Relaxed structures from a DFT study of B on Sr's site in SrBi2Ta2O9 (Cmc21)

They can include metastable forms and reference structures, such as a clean host or a free molecule. Learned potentials proposed many of the starting structures, and made any amorphous part.

A periodic cell (BBi16O72Sr7Ta16, charge +1), relaxed in r2SCAN with forces of up to 0.69 eV/Å left:
112
Lattice="0 0 -11.1166 0 11.1055 -5.5583 12.5713 -2.7764 0" pbc="T T T"
O 1.598 8.508 -15.468
O 10.493 8.293 -15.406
O 6.304 8.408 -15.111
O 8.643 4.571 -14.151
O 0.009 6.722 -14.088
O 3.9 7.385 -14.139
Ta 10.481 4.194 -14.014
Ta 2.065 6.915 -14.033
Sr 12.548 6.995 -13.976
Bi 4.995 9.525 -13.582
Bi 5.01 4.026 -13.541
Bi 7.516 6.781 -13.547
O 2.106 5.382 -12.841
O 10.859 5.57 -12.65
O 10.486 2.804 -12.645
O 1.698 8.249 -12.61
O 10.48 8.34 -12.641
O 6.29 2.724 -12.336
O 6.243 5.477 -12.321
O 6.264 8.247 -12.345
O 3.785 3.628 -11.541
O 0.047 4.405 -11.38
O 8.611 1.053 -11.26
O 8.6 6.604 -11.309
O 3.956 9.339 -11.302
Ta 2.097 9.674 -11.279
O 0.011 9.93 -11.269
Ta 10.458 1.331 -11.226
Sr 12.519 4.171 -11.212
Ta 10.443 6.956 -11.239
Ta 1.992 4.163 -11.135
Bi 7.521 -1.205 -10.758
Bi 4.995 1.571 -10.751
Bi 7.513 4.335 -10.769
Bi 4.989 7.147 -10.767
O 2.166 5.659 -10.007
O 2.366 0.109 -9.937
O 10.525 2.81 -9.874
O 10.831 5.569 -9.853
O 10.527 8.361 -9.855
O 10.881 0.073 -9.825
O 1.735 8.382 -9.829
O 1.759 2.95 -9.683
O 6.269 2.892 -9.575
O 6.236 5.642 -9.565
O 6.304 8.387 -9.567
O 6.256 0.084 -9.547
O 8.66 -1.002 -8.579
Ta 10.531 -1.368 -8.518
Ta 2.098 1.4 -8.47
O 3.967 1.823 -8.475
O 8.623 4.507 -8.511
O 0.024 6.727 -8.508
Sr 12.545 6.86 -8.527
O 3.936 7.335 -8.494
O 0.044 1.176 -8.39
Sr 12.542 1.389 -8.372
Ta 10.46 4.17 -8.446
Ta 2.086 6.989 -8.39
Bi 7.564 1.181 -8.026
Bi 4.996 3.971 -7.969
Bi 7.457 6.779 -8.048
Bi 5.028 9.558 -7.981
O 2.136 -0.123 -7.204
O 2.099 5.43 -7.195
O 10.857 -0.013 -7.068
O 10.516 2.764 -7.067
O 10.184 8.269 -7.115
O 10.914 5.601 -7.043
O 1.641 8.302 -7.014
O 1.755 2.667 -6.938
O 6.267 -0.073 -6.797
O 6.329 2.691 -6.804
O 6.258 5.469 -6.769
O 6.307 8.237 -6.779
O 0.302 10.888 -6.093
Sr 12.544 -1.415 -5.689
O 8.616 1.001 -5.75
Ta 10.46 1.331 -5.653
O 3.969 3.794 -5.721
Ta 2.11 4.122 -5.65
Sr 12.551 4.095 -5.654
O 0.024 4.335 -5.664
Ta 10.295 6.949 -5.676
O 4.025 9.325 -5.72
Ta 2.23 9.793 -5.684
O 8.524 6.576 -5.615
Bi 7.502 -1.23 -5.254
Bi 5.098 1.551 -5.314
Bi 7.524 4.311 -5.202
Bi 5.051 7.08 -5.221
O 2.075 0.149 -4.457
O 2.116 5.703 -4.468
O 10.957 5.614 -4.354
O 10.882 -0.045 -4.27
O 10.484 2.778 -4.306
O 1.75 2.872 -4.081
O 6.254 0.081 -4.028
O 6.33 2.836 -4.016
O 6.265 5.632 -3.99
O 8.511 -1.044 -3.005
Ta 2.336 1.318 -2.956
O 4.095 1.791 -2.956
Sr 12.496 1.392 -2.862
Ta 10.312 -1.387 -2.846
O 12.534 -1.8 -2.616
Bi 7.473 1.258 -2.447
O 2.561 -0.291 -1.859
O 10.753 0.012 -1.563
B 0.472 0.934 -1.3
O 6.242 -0.053 -1.213
O 1.435 2.015 -1.213

A periodic cell (BBi16O72Sr7Ta16, charge -1), relaxed in r2SCAN with forces of up to 0.82 eV/Å left:
112
Lattice="0 0 -11.1166 0 11.1055 -5.5583 12.5713 -2.7764 0" pbc="T T T"
O 10.269 8.358 -15.467
O 1.659 8.429 -15.45
O 6.335 8.399 -15.114
O 8.628 4.558 -14.142
O 0.001 6.732 -14.097
O 3.938 7.359 -14.147
Ta 10.48 4.19 -14.012
Ta 2.094 6.968 -14.012
Sr 12.568 6.963 -13.976
Bi 4.976 3.949 -13.493
Bi 7.539 6.732 -13.534
Bi 5.039 9.528 -13.529
O 1.754 2.822 -12.689
O 10.457 2.763 -12.726
O 2.129 5.542 -12.722
O 10.441 8.283 -12.724
O 10.869 5.542 -12.645
O 1.696 8.318 -12.644
O 6.287 2.673 -12.314
O 6.256 5.44 -12.331
O 6.29 8.205 -12.342
B 12.562 -2.257 -11.276
O 8.637 1.041 -11.331
O 3.928 3.785 -11.323
O 0.002 4.483 -11.316
O 8.613 6.545 -11.326
O 12.565 7.194 -11.294
O 3.953 9.336 -11.331
Ta 10.524 1.348 -11.224
Ta 2.046 4.125 -11.221
Sr 12.568 4.202 -11.214
Ta 10.456 6.97 -11.234
Ta 2.104 9.748 -11.234
Bi 7.527 4.326 -10.759
Bi 5.019 7.118 -10.78
Bi 7.565 -1.201 -10.716
Bi 5.003 1.575 -10.708
O 10.482 2.893 -9.958
O 2.098 5.671 -9.959
O 10.433 8.42 -9.954
O 2.282 0.03 -9.91
O 10.825 0.125 -9.787
O 1.739 2.903 -9.782
O 10.873 5.63 -9.835
O 1.692 8.406 -9.84
O 6.251 5.646 -9.577
O 6.324 8.402 -9.569
O 6.27 0.093 -9.541
O 6.285 2.876 -9.54
Ta 10.501 -1.362 -8.503
O 8.628 -0.956 -8.531
Ta 2.052 1.413 -8.503
O 3.934 1.798 -8.531
Ta 10.471 4.191 -8.463
O 8.621 4.556 -8.545
O 0 6.742 -8.479
Ta 2.102 6.971 -8.46
Sr 12.568 6.953 -8.461
O 3.945 7.358 -8.547
O 12.564 -1.636 -8.433
Sr 12.568 1.412 -8.434
Bi 4.974 3.94 -7.951
Bi 7.496 6.739 -8.039
Bi 5.098 9.554 -8.031
Bi 7.557 1.19 -7.949
O 2.111 -0.044 -7.165
O 10.448 2.728 -7.172
O 2.127 5.505 -7.172
O 10.305 8.215 -7.199
O 10.856 -0.036 -7.061
O 1.704 2.741 -7.064
O 10.882 5.561 -7.037
O 1.685 8.338 -7.037
O 6.286 -0.112 -6.767
O 6.269 2.666 -6.754
O 6.25 5.442 -6.784
O 6.321 8.222 -6.803
O 12.568 1.644 -5.763
O 3.945 3.77 -5.755
Sr 12.567 -1.387 -5.668
O 8.614 1.011 -5.75
Ta 10.48 1.367 -5.672
Ta 2.089 4.143 -5.67
O 8.495 6.527 -5.706
Sr -0.001 6.927 -5.664
Ta 10.279 6.93 -5.67
O 12.563 7.52 -5.709
O 4.073 9.33 -5.713
Ta 2.283 9.711 -5.671
Bi 7.594 -1.188 -5.178
Bi 4.99 1.536 -5.154
Bi 7.486 4.264 -5.199
Bi 5.082 7.074 -5.212
O 2.125 0.09 -4.395
O 10.475 2.867 -4.403
O 2.098 5.642 -4.402
O 10.883 0.059 -4.293
O 1.683 2.833 -4.292
O 10.908 5.652 -4.329
O 6.274 0.065 -3.981
O 6.27 2.843 -3.978
O 6.253 5.609 -3.991
O 12.564 -1.651 -3.044
O 8.648 -0.975 -3.031
O 3.918 1.774 -3.016
Sr 12.568 1.41 -2.86
Ta 10.509 -1.365 -2.837
Ta 2.048 1.411 -2.835
Bi 7.581 1.202 -2.368
O 2.241 -0.116 -1.641
O 10.811 0.043 -1.569
O 6.301 -0.105 -1.213

A periodic cell (BBi16O72Sr7Ta16, atomic moments summing to 0.5 μB), relaxed in r2SCAN with forces of up to 0.16 eV/Å left:
112
Lattice="0 0 -11.1166 0 11.1055 -5.5583 12.5713 -2.7764 0" pbc="T T T"
O 10.122 8.409 -15.503
O 1.694 8.424 -15.435
O 6.317 8.415 -15.146
O 3.953 7.32 -14.165
O 8.618 4.533 -14.136
O 0.004 6.746 -14.114
Ta 10.469 4.179 -14.018
Ta 2.106 6.956 -14.022
Sr 0.001 9.627 -13.919
Bi 7.537 6.756 -13.556
Bi 4.982 3.983 -13.525
Bi 5.045 9.559 -13.547
O 10.619 8.281 -12.764
O 10.497 2.73 -12.743
O 1.731 2.794 -12.652
O 2.098 5.507 -12.743
O 10.845 5.506 -12.629
O 1.733 8.281 -12.629
O 6.284 8.219 -12.363
O 6.31 2.701 -12.344
O 6.262 5.466 -12.338
O 8.625 1.071 -11.403
O 3.952 3.822 -11.384
O 8.621 6.613 -11.372
O 3.955 9.391 -11.371
O 0.003 9.917 -11.255
Ta 10.495 1.362 -11.223
Ta 2.08 4.14 -11.221
O 0.006 4.445 -11.232
Sr 0.003 6.968 -11.202
Ta 10.471 6.969 -11.224
Ta 2.103 9.745 -11.224
Bi 7.49 -1.231 -10.829
Bi 5.089 1.571 -10.807
Bi 7.544 4.341 -10.771
Bi 5.032 7.116 -10.806
B 0.003 0.624 -10.464
O 2.44 0.084 -9.951
O 10.456 2.905 -9.962
O 2.128 5.685 -9.962
O 10.443 8.434 -9.973
O 10.689 0.123 -9.757
O 1.877 2.904 -9.753
O 10.85 5.641 -9.833
O 1.728 8.418 -9.831
O 6.279 0.093 -9.58
O 6.308 2.885 -9.566
O 6.271 5.663 -9.591
O 6.304 8.411 -9.583
O 0.001 0.947 -9.112
Ta 10.33 -1.359 -8.489
Ta 2.235 1.417 -8.492
Sr -0.001 4.18 -8.49
Ta 10.485 4.2 -8.452
O 8.634 4.593 -8.518
O 0 6.737 -8.523
O 3.942 7.378 -8.489
O 8.53 -1.044 -8.352
O 4.041 1.732 -8.37
Ta 2.097 6.979 -8.45
Sr 0 9.76 -8.438
Bi 5.053 9.54 -8.06
Bi 7.525 1.229 -7.962
Bi 5.016 3.996 -7.959
Bi 7.53 6.759 -8.042
O 1.959 -0.05 -7.208
O 10.466 2.715 -7.188
O 2.099 5.488 -7.192
O 10.403 8.208 -7.215
O 10.97 -0.098 -7.102
O 1.599 2.675 -7.103
O 10.944 5.567 -7.026
O 1.624 8.341 -7.024
O 6.261 -0.08 -6.772
O 6.305 2.704 -6.761
O 6.256 5.477 -6.803
O 6.342 8.29 -6.8
O 8.655 0.966 -5.819
O 12.57 1.637 -5.776
O 3.913 3.749 -5.84
O 8.546 6.537 -5.781
O 4.026 9.325 -5.783
Ta 10.512 1.356 -5.691
Ta 2.061 4.132 -5.691
Sr 0 6.917 -5.651
Ta 10.329 6.96 -5.666
Ta 2.241 9.737 -5.669
Sr 0 1.351 -5.617
O 12.567 7.658 -5.387
Bi 7.586 -1.182 -5.2
Bi 4.994 1.55 -5.166
Bi 7.508 4.294 -5.205
Bi 5.053 7.093 -5.216
O 2.131 0.106 -4.418
O 10.468 2.841 -4.418
O 2.102 5.616 -4.42
O 10.887 0.058 -4.297
O 1.689 2.833 -4.297
O 10.875 5.645 -4.316
O 6.28 0.077 -3.997
O 6.278 2.862 -4.004
O 6.258 5.632 -4.018
O 8.652 -0.97 -3.005
O -0.001 1.152 -3.039
O 3.922 1.783 -2.995
Ta 10.519 -1.355 -2.831
Ta 2.052 1.42 -2.83
Sr 0.003 4.189 -2.847
Bi 7.602 1.224 -2.42
O 2.152 -0.127 -1.661
O 10.847 0.015 -1.534
O 6.272 -0.055 -1.229

A periodic cell (BBi16O72Sr7Ta16, charge +1), relaxed in r2SCAN with forces of up to 0.52 eV/Å left:
112
Lattice="0 0 -11.1166 0 11.1055 -5.5583 12.5713 -2.7764 0" pbc="T T T"
O 10.627 8.592 -15.706
O 1.693 8.425 -15.426
O 6.293 8.425 -15.159
O 3.958 7.303 -14.16
O 12.559 3.985 -14.107
O 8.612 4.546 -14.123
Ta 10.459 4.181 -13.992
Ta 2.122 6.944 -14.02
Sr 0.046 9.559 -13.83
Bi 5.054 9.575 -13.565
Bi 4.983 3.989 -13.516
Bi 7.524 6.768 -13.55
O 10.607 8.228 -12.855
O 10.473 2.676 -12.797
O 2.086 5.502 -12.733
O 1.723 2.778 -12.627
O 10.835 5.475 -12.59
O 1.763 8.268 -12.61
O 6.278 8.232 -12.365
O 6.311 2.707 -12.336
O 6.247 5.48 -12.334
O 8.63 1.035 -11.412
O 3.948 3.834 -11.357
O 8.611 6.625 -11.378
O 3.971 9.42 -11.35
Ta 10.504 1.326 -11.24
O 12.557 1.672 -11.237
Ta 2.083 4.143 -11.207
Sr 0.026 6.963 -11.187
Ta 10.461 6.966 -11.219
O 12.561 7.131 -11.247
Ta 2.126 9.749 -11.218
Bi 7.471 -1.231 -10.856
Bi 5.079 1.574 -10.801
Bi 7.532 4.346 -10.777
Bi 5.03 7.124 -10.822
B 12.044 -2.478 -10.189
O 10.412 2.941 -10.035
O 10.429 8.493 -10.042
O 2.476 0.064 -9.921
O 2.101 5.674 -9.942
O 1.845 2.889 -9.758
O 10.813 5.678 -9.807
O 1.737 8.418 -9.829
O 10.699 0.179 -9.702
O 6.278 0.09 -9.582
O 6.314 2.879 -9.554
O 6.256 5.669 -9.594
O 6.3 8.403 -9.577
O 0.009 0.974 -9.104
Ta 2.223 1.41 -8.506
O 12.537 3.976 -8.538
Ta 10.454 4.137 -8.511
Sr 0.025 4.204 -8.471
O 8.617 4.583 -8.522
O 3.935 7.369 -8.473
Sr 0.014 9.756 -8.46
Ta 10.359 -1.296 -8.403
O 8.549 -1.151 -8.428
O 4.028 1.752 -8.375
Ta 2.094 6.994 -8.432
Bi 7.487 6.785 -8.073
Bi 5.027 9.547 -8.057
Bi 7.508 1.262 -7.963
Bi 5.017 4.003 -7.957
O 10.418 8.153 -7.281
O 1.935 -0.042 -7.195
O 10.445 2.664 -7.244
O 2.068 5.502 -7.175
O 1.595 2.684 -7.098
O 10.954 -0.117 -7.047
O 10.907 5.51 -7.008
O 1.606 8.344 -7.022
O 6.271 -0.079 -6.788
O 6.309 2.707 -6.761
O 6.263 5.491 -6.793
O 6.319 8.292 -6.811
O 8.653 0.97 -5.817
O 12.546 1.639 -5.768
O 3.911 3.763 -5.841
Ta 10.342 6.855 -5.766
O 4.015 9.322 -5.806
Ta 2.062 4.122 -5.693
O 8.541 6.66 -5.682
Ta 2.232 9.757 -5.653
Sr 0.026 1.349 -5.59
Ta 10.497 1.402 -5.649
Sr 0.025 6.909 -5.632
O 0.018 10.433 -5.437
Bi 7.568 -1.178 -5.199
Bi 4.989 1.543 -5.158
Bi 7.488 4.299 -5.181
Bi 5.042 7.09 -5.225
O 10.44 2.923 -4.467
O 2.125 0.1 -4.404
O 2.084 5.612 -4.409
O 10.868 0.109 -4.253
O 1.694 2.836 -4.289
O 10.863 5.716 -4.282
O 6.274 0.084 -4
O 6.27 2.872 -4.004
O 6.237 5.632 -4.003
O 12.569 -1.627 -3.047
O 8.649 -0.977 -2.984
O 3.923 1.775 -2.997
Ta 10.514 -1.37 -2.846
Ta 2.054 1.421 -2.818
Sr 0.021 4.179 -2.824
Bi 7.589 1.219 -2.408
O 2.145 -0.119 -1.646
O 10.873 -0.064 -1.477
O 6.248 -0.053 -1.227

A periodic cell (BBi36O162Sr17Ta36, charge +1), relaxed in r2SCAN with forces of up to 0.10 eV/Å left:
252
Lattice="12.5713 8.3291 0 12.5713 -8.3291 0 0 0 -16.6749" pbc="T T T"
O 12.617 7.674 -16.537
Bi 5.099 1.517 -16.361
Bi 20.037 1.515 -16.4
Bi 7.584 -1.223 -16.298
Bi 17.573 -1.236 -16.308
Bi 7.484 4.308 -16.301
Bi 17.655 4.319 -16.324
O 23.223 0.241 -15.669
B 24.645 0.289 -15.718
O 10.441 -2.65 -15.562
O 14.695 -2.681 -15.534
O 2.509 0.055 -15.461
O 10.487 2.903 -15.544
O 14.669 2.861 -15.509
O 10.871 0.087 -15.375
O 14.277 0.066 -15.393
O 14.265 5.65 -15.406
O 10.897 5.707 -15.386
O 14.449 -5.456 -15.297
O 10.696 -5.404 -15.246
O 6.349 -2.709 -15.107
O 18.802 -2.7 -15.111
O 6.292 0.074 -15.107
O 18.847 0.081 -15.134
O 6.306 2.847 -15.109
O 18.862 2.835 -15.119
O 12.604 -7.371 -14.648
O 12.574 -1.63 -14.092
O 8.627 -1.004 -14.106
O 16.527 -1.009 -14.12
O 12.578 3.979 -14.067
O 16.544 4.545 -14.147
O 8.627 4.562 -14.144
Sr 12.596 -4.155 -14.027
Ta 10.48 -1.392 -14.024
Ta 14.679 -1.39 -14.026
Ta 2.24 1.396 -14.032
Sr 12.582 1.405 -13.977
Ta 10.464 4.171 -14.008
Ta 14.71 4.169 -14.015
Ta 10.365 -6.866 -13.94
O 21.126 1.592 -13.928
O 4.04 1.726 -13.872
Sr 12.624 6.77 -13.815
Bi 7.517 -4.315 -13.518
Bi 17.608 -4.342 -13.503
Bi 20.084 -1.554 -13.529
Bi 5.072 -1.541 -13.539
Bi 7.572 1.212 -13.51
Bi 17.595 1.214 -13.531
O 10.469 -2.901 -12.777
O 14.682 -2.881 -12.758
O 23.21 -0.112 -12.828
O 10.443 2.686 -12.77
O 1.942 -0.066 -12.738
O 14.706 2.697 -12.748
O 10.985 -5.684 -12.595
O 14.162 -5.671 -12.637
O 10.874 -0.071 -12.608
O 14.284 -0.06 -12.619
O 10.843 5.469 -12.584
O 14.342 5.474 -12.586
O 6.325 -2.865 -12.334
O 18.839 -2.867 -12.32
O 6.291 -0.081 -12.325
O 18.86 -0.085 -12.335
O 6.345 2.708 -12.304
O 18.818 2.703 -12.319
O 8.67 -4.601 -11.386
O 16.489 -4.595 -11.382
O 3.983 -1.681 -11.363
O 21.19 -1.682 -11.378
O 12.567 -3.906 -11.307
O 8.631 1.013 -11.33
O 16.529 1.014 -11.327
O 12.575 1.64 -11.322
Ta 10.502 -4.16 -11.215
Ta 14.645 -4.199 -11.249
Ta 2.136 -1.39 -11.211
Sr 12.588 -1.386 -11.215
Ta 10.486 1.372 -11.228
Ta 14.681 1.371 -11.23
Sr 12.587 4.163 -11.169
Ta 10.471 6.933 -11.219
O 12.578 7.105 -11.233
Sr 12.603 -7.006 -11.132
Bi 5.047 1.558 -10.764
Bi 20.106 1.557 -10.759
Bi 7.561 -1.196 -10.722
Bi 17.595 -1.204 -10.73
Bi 7.535 4.334 -10.733
Bi 17.622 4.336 -10.726
O 10.429 -2.685 -9.981
O 14.692 -2.722 -9.968
O 2.133 0.092 -9.956
O 23.03 0.132 -10.017
O 10.47 2.87 -9.971
O 14.683 2.849 -9.95
O 10.894 -5.478 -9.824
O 14.265 -5.506 -9.837
O 14.271 0.049 -9.845
O 10.884 0.065 -9.831
O 10.808 5.634 -9.817
O 14.341 5.615 -9.824
O 6.3 2.883 -9.555
O 18.852 2.88 -9.555
O 6.315 -2.674 -9.543
O 18.847 -2.673 -9.545
O 6.283 0.105 -9.54
O 18.868 0.104 -9.545
O 16.519 -1.009 -8.553
O 21.2 1.778 -8.556
O 12.578 -7.197 -8.517
O 12.571 -1.638 -8.536
O 8.639 -0.99 -8.545
O 3.96 1.786 -8.545
O 12.578 3.953 -8.533
O 8.609 4.525 -8.51
O 16.551 4.516 -8.527
Ta 10.476 -6.923 -8.447
Ta 14.688 -6.921 -8.437
Sr 12.59 -4.157 -8.406
Ta 10.485 -1.376 -8.439
Ta 14.672 -1.381 -8.445
Sr 12.591 1.414 -8.424
Ta 10.462 4.176 -8.432
Ta 14.696 4.179 -8.434
Sr 12.583 6.928 -8.412
Bi 7.562 -4.353 -7.952
Bi 17.591 -4.349 -7.96
Bi 20.116 -1.567 -7.951
Bi 7.54 1.223 -7.955
Bi 17.609 1.219 -7.958
Bi 5.042 -1.565 -7.948
O 10.459 -2.866 -7.192
O 14.683 -2.854 -7.173
O 2.135 -0.077 -7.177
O 23.022 -0.105 -7.218
O 10.467 2.683 -7.183
O 14.684 2.705 -7.158
O 14.274 -5.602 -7.055
O 14.278 -0.049 -7.056
O 10.876 -5.617 -7.049
O 10.891 -0.059 -7.044
O 10.871 5.483 -7.039
O 14.294 5.5 -7.05
O 6.312 -2.881 -6.76
O 18.837 -2.873 -6.763
O 6.288 -0.104 -6.766
O 18.859 -0.106 -6.768
O 6.298 2.691 -6.758
O 18.855 2.681 -6.764
O 8.632 -4.571 -5.764
O 16.525 -4.555 -5.766
O 3.964 -1.776 -5.755
O 21.195 -1.774 -5.761
O 8.633 1.001 -5.761
O 12.572 -3.922 -5.734
Ta 2.119 -1.379 -5.655
Ta 23.042 -1.379 -5.661
O 16.525 1.01 -5.744
Ta 10.484 1.361 -5.67
O 12.576 1.649 -5.724
O 12.579 7.185 -5.743
Sr 12.579 -6.947 -5.638
Ta 10.485 -4.184 -5.65
Ta 14.676 -4.186 -5.647
Sr 12.589 -1.401 -5.63
Ta 14.673 1.388 -5.641
Sr 12.591 4.178 -5.648
Bi 7.56 -1.205 -5.194
Bi 17.576 -1.197 -5.214
Bi 20.154 1.577 -5.151
Bi 7.519 4.326 -5.212
Bi 17.624 4.328 -5.198
Bi 5.004 1.574 -5.139
O 10.444 -2.674 -4.414
O 14.702 -2.688 -4.396
O 2.128 0.081 -4.39
O 23.027 0.107 -4.43
O 10.44 2.881 -4.4
O 14.688 2.866 -4.353
O 10.873 -5.48 -4.254
O 14.281 -5.494 -4.271
O 10.88 0.073 -4.263
O 14.27 0.058 -4.272
O 10.884 5.638 -4.252
O 14.269 5.62 -4.264
O 6.314 -2.687 -4.006
O 18.833 -2.674 -4.016
O 6.284 0.083 -3.975
O 18.872 0.064 -3.977
O 6.303 2.865 -3.978
O 18.853 2.855 -3.984
O 12.58 -7.184 -3.036
O 12.574 -1.628 -2.965
O 8.63 -0.991 -2.965
O 16.521 -0.989 -2.973
O 3.929 1.779 -2.989
O 21.228 1.762 -2.987
O 8.647 4.601 -2.954
Ta 10.48 -1.388 -2.874
Ta 14.673 -1.388 -2.875
Sr 12.586 1.406 -2.862
O 12.562 3.948 -2.95
Ta 10.477 4.161 -2.926
Ta 14.659 4.226 -2.854
O 16.504 4.595 -2.93
Sr 12.588 6.989 -2.895
Ta 10.525 -6.931 -2.833
Ta 14.633 -6.929 -2.826
Sr 12.576 -4.171 -2.828
Bi 5.079 -1.576 -2.455
Bi 20.036 -1.55 -2.509
Bi 7.609 -4.341 -2.396
Bi 17.552 -4.345 -2.385
Bi 7.564 1.208 -2.416
Bi 17.573 1.215 -2.436
O 23.005 -0.165 -1.68
O 10.49 -2.862 -1.621
O 14.661 -2.838 -1.599
O 2.171 -0.12 -1.626
O 10.461 2.721 -1.618
O 14.663 2.749 -1.582
O 10.871 -5.612 -1.479
O 14.284 -5.572 -1.513
O 10.878 -0.044 -1.493
O 14.27 -0.032 -1.504
O 14.181 5.574 -1.452
O 10.94 5.529 -1.441
O 6.352 -2.86 -1.226
O 18.821 -2.843 -1.226
O 6.274 -0.054 -1.187
O 18.863 -0.052 -1.213
O 6.303 2.692 -1.207
O 18.85 2.684 -1.226
O 8.633 -4.542 -0.278
O 16.524 -4.53 -0.27
O 4.026 -1.813 -0.214
O 8.63 1.023 -0.205
O 16.522 1.03 -0.232
O 12.572 1.628 -0.182
Ta 10.357 6.856 -0.186
Ta 10.5 -4.226 -0.093
Ta 14.654 -4.231 -0.097
O 12.571 -3.927 -0.1
O 21.13 -1.681 -0.078
Ta 2.247 -1.35 -0.075
Sr 12.576 -1.406 -0.087
Ta 10.482 1.378 -0.111
Ta 14.673 1.373 -0.114
Sr 12.596 4.12 -0.063

A periodic cell (BBi16O72Sr7Ta16, charge +1), relaxed in r2SCAN with forces of up to 0.61 eV/Å left:
112
Lattice="0 0 -11.1166 0 11.1055 -5.5583 12.5713 -2.7764 0" pbc="T T T"
O 10.397 8.265 -15.374
O 6.332 8.411 -15.143
O 8.645 4.568 -14.202
O 3.934 7.376 -14.202
Ta 10.489 4.198 -14.047
O 0.029 6.745 -13.995
Ta 2.105 6.925 -13.984
Sr 12.553 6.981 -14.041
Bi 7.546 6.789 -13.57
Bi 5.039 9.534 -13.608
Bi 5.051 4.023 -13.522
O 10.456 2.844 -12.651
O 10.817 5.617 -12.705
O 1.774 8.444 -12.728
O 10.448 8.388 -12.614
O 2.187 5.686 -12.536
O 6.28 5.471 -12.362
O 6.285 8.247 -12.378
O 6.328 2.715 -12.341
O 8.625 1.046 -11.323
Ta 10.504 1.342 -11.267
O 3.948 3.781 -11.31
Sr 12.546 4.178 -11.3
O 0.014 4.451 -11.349
O 8.588 6.641 -11.309
Ta 10.442 6.962 -11.271
O 3.972 9.391 -11.274
Ta 2.12 9.737 -11.263
O 0.005 9.9 -11.311
Ta 2.062 4.096 -11.244
Bi 7.558 -1.18 -10.789
Bi 5.01 1.603 -10.75
Bi 7.547 4.347 -10.764
Bi 5.017 7.129 -10.781
O 10.861 0.032 -9.885
O 1.702 2.744 -9.919
O 10.511 2.776 -9.867
O 10.792 5.519 -9.926
O 1.729 8.279 -9.939
O 2.079 5.5 -9.788
O 10.64 8.33 -9.819
O 2.134 -0.157 -9.696
O 6.277 0.097 -9.573
O 6.311 2.875 -9.568
O 6.252 5.643 -9.579
O 6.333 8.405 -9.593
Sr 12.511 6.761 -8.687
O 8.636 -0.971 -8.562
O 3.933 1.777 -8.603
O 3.965 7.318 -8.585
Ta 10.506 -1.362 -8.543
Ta 2.058 1.406 -8.514
Sr 12.557 1.408 -8.525
Ta 10.438 4.153 -8.465
O 8.591 4.5 -8.529
O 0.008 6.779 -8.45
Ta 2.121 6.964 -8.499
O 0.002 1.153 -8.391
Bi 5.126 9.578 -8.093
Bi 7.577 1.191 -8.04
Bi 5.015 3.971 -8
Bi 7.508 6.755 -8.027
O 1.724 2.856 -7.159
O 10.865 0.023 -7.121
O 10.482 2.773 -7.072
O 10.846 5.602 -7.11
O 10.096 8.313 -7.095
O 1.751 8.478 -7.137
O 2.13 5.659 -6.994
O 2.137 0.146 -6.938
O 6.281 -0.07 -6.813
O 6.302 2.669 -6.81
O 6.251 5.459 -6.787
O 6.319 8.25 -6.823
O 12.541 7.616 -5.98
Sr 12.552 -1.427 -5.808
O 3.938 3.76 -5.756
Sr 12.54 4.108 -5.759
O 8.643 0.977 -5.728
Ta 10.499 1.317 -5.673
Ta 2.096 4.173 -5.726
O 0.023 4.379 -5.711
O 8.54 6.514 -5.674
Ta 10.336 6.948 -5.704
O 4.031 9.42 -5.694
Ta 2.228 9.628 -5.599
Bi 7.557 -1.204 -5.291
Bi 5.091 1.531 -5.302
Bi 7.53 4.307 -5.212
Bi 5.084 7.078 -5.237
O 1.653 2.675 -4.358
O 10.981 5.591 -4.394
O 1.612 8.296 -4.404
O 10.963 -0.073 -4.308
O 10.53 2.774 -4.314
O 2.094 5.479 -4.221
O 1.966 -0.071 -4.13
O 6.283 0.06 -4.043
O 6.29 2.837 -4.004
O 6.253 5.621 -4
O 8.564 -1.025 -3.068
Ta 2.205 1.495 -2.958
Sr 12.543 1.431 -2.913
O 4.017 1.628 -2.937
Ta 10.356 -1.387 -2.843
Bi 7.544 1.257 -2.434
O 12.558 -1.84 -2.307
O 1.822 2.945 -1.708
O 10.758 0.077 -1.641
O 6.302 -0.083 -1.27
O 1.934 0.237 -1.261
B 0.521 0.261 -1.231
